rhombohedral InO3Y (R-3) by r²SCAN => theoretical least direct gap 3.95 eV
Sr3TiNb4O15 (Pc) by r²SCAN => theoretical least direct gap 3.16 eV
Sr3GaSbO7 (I4mm) by HSE06 => theoretical least direct gap 3.73 eV, density 5.78 g/cm³, energy above competing phases 46 meV/atom
AgHg2GaTe4 (I-42m) by HSE06 => theoretical least direct gap 0.55 eV, theoretical band gap with spin-orbit coupling 0.27 eV
orthorhombic AgAlCd2S4 (Pmn21) by HSE06 => theoretical least direct gap 2.62 eV
orthorhombic K2P2Pd (Cmcm) by HSE06 => theoretical least direct gap 1.88 eV
orthorhombic Br2In (Pnna) by HSE06+D3 => theoretical least direct gap 3.20 eV, density 4.27 g/cm³, energy above competing phases 18 meV/atom [experiment: density = 4.22 g/cm³]
Li2ZnSnTe4 (I-42m) by HSE06 => theoretical least direct gap 1.42 eV, theoretical band gap with spin-orbit coupling 1.12 eV, density 4.72 g/cm³, energy above competing phases 11 meV/atom
CuPt-ordered In0.5Ga0.5P (R3m) by HSE06+D3 => theoretical least direct gap 1.68 eV, theoretical band gap with spin-orbit coupling 1.64 eV, density 4.61 g/cm³, energy above competing phases 40 meV/atom [experiment: band gap = 1.85 eV (CuPt-ordered, 298 K, ordered alloy, smallest gap observed)]
tetragonal AlO6Ta2 (P42/mnm) by r2SCAN0 => theoretical least direct gap 2.61 eV, density 8.50 g/cm³, energy above competing phases 30 meV/atom
tetragonal CuHg2InSe4 (I-42m) by HSE06 => theoretical least direct gap 0.29 eV, density 6.86 g/cm³, energy above competing phases 4 meV/atom
rhombohedral CdGaSbTe (R3m) by HSE06 => theoretical least direct gap 0.69 eV, theoretical band gap with spin-orbit coupling 0.42 eV
monoclinic CaCoLaNbO6 (Pc) by HSE06 => theoretical least direct gap 4.08 eV, density 5.74 g/cm³, energy above competing phases 1 meV/atom
monoclinic NdS3Si (P21/c) by HSE06 (remark: 4f levels left out) => theoretical least direct gap 3.24 eV, theoretical band gap with spin-orbit coupling 3.01 eV
gamma-Ge3N4 by r²SCAN => theoretical least direct gap 2.71 eV
InAsSe (Pm) by HSE06 => theoretical least direct gap 1.51 eV
Zn2InCr3S8 (R-3m) by HSE06 => theoretical least direct gap 2.49 eV
CaSnO3 (R-3) by r2SCANh => theoretical least direct gap 5.02 eV, theoretical band gap with spin-orbit coupling 4.72 eV, density 5.18 g/cm³, energy above competing phases 16 meV/atom [experiment: band gap = 4.4 eV (powder, optical absorption); CaSnO3 (perovskite type, Pnma): density = 5.572 g/cm³ (X-ray cell volume)]
monoclinic Bi3ScSe6 (P21/m) by HSE06 => theoretical least direct gap 1.43 eV
Cu2MgSiSe2S2 (Pmn21) by HSE06 => theoretical least direct gap 2.44 eV
orthorhombic BaGa2O3S (Imm2) by HSE06 => theoretical least direct gap 4.36 eV, density 4.82 g/cm³, energy above competing phases 7 meV/atom
Th2N2Te (I4/mmm) by HSE06 => theoretical least direct gap 2.32 eV
orthorhombic B2Li2S5 (Cmcm) by HSE06 => theoretical least direct gap 3.52 eV
half-Heusler CoSbTi (F-43m) by HSE06 => theoretical least direct gap 2.39 eV
monoclinic In2O4Sr (P21/c) by HSE06 => theoretical least direct gap 2.72 eV, theoretical band gap with spin-orbit coupling 2.72 eV [experiment: In2O4Sr (tunnel structure, Pnma): band gap = 3.6 eV]
fluorite CdF2 by HSE06 => theoretical least direct gap 5.82 eV [experiment: smallest direct gap = 8.4 eV]
langasite-type Ba3Ga3NbO14Si2 by HSE06 => theoretical least direct gap 5.31 eV, theoretical band gap with spin-orbit coupling 5.20 eV
monoclinic Ag2Al2S3Se (C2) by HSE06 => theoretical least direct gap 2.93 eV
Sr2Cu2ZnO2S2 (I4/mmm) by HSE06 => theoretical least direct gap 2.53 eV
tetragonal Ga4GeSb2Se (I-42m) by HSE06 => theoretical least direct gap 0.71 eV
orthorhombic In2O6SnZn (Ibca) by HSE06 => theoretical least direct gap 2.70 eV, theoretical band gap with spin-orbit coupling 2.70 eV, density 6.86 g/cm³, energy above competing phases 30 meV/atom
triclinic Ba3Ga4O9 (P-1) by HSE06 => theoretical least direct gap 4.76 eV, density 5.15 g/cm³, energy above competing phases -30 meV/atom